Q: What does PBEsol give for SrCaTiMnO6 (Pmmm) (-1.5% biaxial strain in the (001) plane)?
A: The highest spin magnetic moment among all atomic sites is 2.278 μB, the E(ε) − E(0) is 6.271 meV per atom and the mean in-plane stress (negative in compression) is -6.104 GPa.

Task: estimate the PET-OMat-S (machine-learned potential) result for CoPtFe2 (Pmm2).
Answer: lowest zone-center optical phonon frequency (negative if imaginary) 70.72 cm^-1

Task: estimate the PET-OMAD-S (machine-learned potential) result for AuAg2Sn (Pmm2).
Answer: bulk modulus K 96 GPa

Q: What does PBE give for cubic TiC ((001) biaxial strain, ε = +1.5%)?
A: The density of states within about 0.2 eV of the Fermi energy is 0.152 states/eV per atom, the average band velocity magnitude at EF is 5.691 10⁵ m/s, the E(ε) − E(0) is 6.405 meV per atom and the mean in-plane stress (negative in compression) is 7.928 GPa.

Task: estimate the HSE03 result for a freestanding sheet of MoWTe4 (uniaxial Δa/a0 = +6%, with a the shortest lattice vector).
Answer: calculated band-gap energy 1.11 eV

Q: What does PBE+D3(BJ) give for Sb2STe2 (R3m)?
A: The harmonic mean of the directional hole effective masses is 0.181 m₀, the Hill shear modulus is 25.26 GPa, the VRH Young's modulus is 63.01 GPa, the C11 is 85.48 GPa and the C12 is 26.37 GPa.

Q: What does rev-vdW-DF2 give for Mo2SeTe3 (P3m1) (uniaxial ε_[0001] = +1.6%, ε⊥ = 0)?
A: The E(ε) − E(0) is 0.680 meV per atom and the stress along the uniaxial loading direction (positive for tension) is 0.664 GPa.

Q: What does PBE give for Ta3CN2 (Amm2) (+2.25% uniaxial strain along [010])?
A: The V/N is 11.8 Å^3/atom.

Q: What does PET-OMAD-S (machine-learned potential) give for CuPt-ordered AlGaAs2 (+1.2% strain applied along the [0001] axis)?
A: The V/N is 23.0 Å^3/atom.

Task: estimate the HSE06 result for Mo3TaS5Se3 (P3m1) (remark: doubtful).
Answer: highest spin magnetic moment among all atomic sites 0.026 μB

Q: What does PBE+D4 give for Ba2H3NO6 (P-62m) (uniaxial ε_[0001] = +2%, ε⊥ = 0)?
A: The E(ε) − E(0) is 1.506 meV per atom and the stress along the uniaxial loading direction (positive for tension) is 1.727 GPa.

Task: estimate the MACE-MPA-0 (machine-learned potential) result for NbP (I41md) ((001) biaxial strain, ε = -1%) (remark: without LO-TO splitting).
Answer: highest phonon wavenumber at q = 0 (without LO–TO splitting) 288 cm^-1
Experiment gives unstrained NbP (non-centrosymmetric body-centred tetragonal (NbAs type), I41md) a highest zone-centre phonon of 389.2 cm⁻¹ (single crystal, 300 K, polarized micro-Raman).

Q: What does LDA give for SnCo2CaO6 (R32)?
A: The V/N is 9.6 Å^3/atom.

Task: estimate the PBE result for Al2PAs (R3m) (remark: without LO-TO splitting).
Answer: highest phonon wavenumber at q = 0 (without LO–TO splitting) 409 cm^-1

Q: What does SCAN give for beta-NaS (P63/mmc) (-3% biaxial strain in the (11-20) plane)?
A: The harmonic mean of the directional hole effective masses is 0.930 m₀.

Task: estimate the PBEsol result for a freestanding sheet of SnSe2.
Answer: calculated band-gap energy 0.75 eV

Task: estimate the MACE-MPA-0 (machine-learned potential) result for In4Ga3AlN8 (P-4).
Answer: Hill shear modulus 63.25 GPa, VRH Young's modulus 163.7 GPa, C11 185.2 GPa, C12 105.3 GPa, C13 110.0 GPa and C33 173.3 GPa

Q: What does PBE give for Al3Co (P4/mmm) (-1.2% strain applied along the [100] axis)?
A: The cell length c is 7.508 angstrom, the ρ is 4.116 g/cm^3, the mean distance to the closest neighbouring atom is 2.535 angstrom, the shortest center-to-vertex distance in the Co coordination polyhedron is 2.472 angstrom, the maximum first-shell bond length around cobalt is 2.762 angstrom and the average strain perpendicular to the loading direction is 0.333 %.

Task: estimate the r²SCAN result for BaSrZr2O6 (P4/mmm) (+2.4% biaxial strain in the (001) plane).
Answer: V/N 15.1 Å^3/atom

Q: What does PET-MAD-S 1.6 (machine-learned potential) give for AlN (+2% strain applied along the [11-20] axis)?
A: The lowest zone-center optical phonon frequency (negative if imaginary) is 248.7 cm^-1.

Q: What does r²SCAN give for VNbO5 (Pmn21) (-2% strain applied along the [010] axis)?
A: The maximum first-shell bond length around niobium is 1.946 angstrom and the average strain perpendicular to the loading direction is 0.339 %.

Task: estimate the rSCAN result for WSSe (P-3m1) (remark: doubtful: it includes the strain energy of another functional's geometry).
Answer: E_form -0.74 eV per atom

Q: What does LAK give for Tl2CsScF6 (I4/m) (at 8 GPa)?
A: The calculated smallest direct gap is 4.204 eV.

Task: estimate the PET-OMat-S (machine-learned potential) result for FeMnCr2 (P4/mmm).
Answer: V/N 11.3 Å^3/atom

Q: What does r2SCAN+rVV10 give for TaBiBa2O6 (Pmm2)?
A: The V/N is 17.3 Å^3/atom.

Task: estimate the PBEsol result for GaAlSb2 (R3m) (-2.4% biaxial strain in the (0001) plane) (remark: without LO-TO splitting).
Answer: highest phonon wavenumber at q = 0 (without LO–TO splitting) 327 cm^-1

Task: estimate the SevenNet-l3i5 (machine-learned potential) result for NbLiO3 (Pna21).
Answer: E_form -2.45 eV per atom
In the lab, NbLiO3 (R3c) shows a formation enthalpy of -1338 kJ/mol.

Q: What does PET-OMat-S (machine-learned potential) give for Co3Pt3Fe2 (P4mm)?
A: The V/N is 13.0 Å^3/atom.

Task: estimate the GFN1-xTB (tight binding) result for PbSi2N4 (I-42d).
Answer: bulk modulus K 135 GPa

Q: What does PBE give for TiCoIrAl (P4mm) (on the lattice of TiCoNiAl)?
A: The mean distance to the closest neighbouring atom is 2.518 angstrom and the ⟨d⟩ from the Ir site to its 14 NNs is 2.752 angstrom.

Q: What does PBEsol give for Cr2Ti4HfN7 (R3m)?
A: The density of states within about 0.4 eV of the Fermi energy is 0.468 states/eV per atom, the DOS spin polarization near EF is 13.67 % and the highest spin magnetic moment among all atomic sites is 2.412 μB.

Task: estimate the PET-OMat-S (machine-learned potential) result for In2Sc2YN5 (R3m).
Answer: lowest zone-center optical phonon frequency (negative if imaginary) 75.82 cm^-1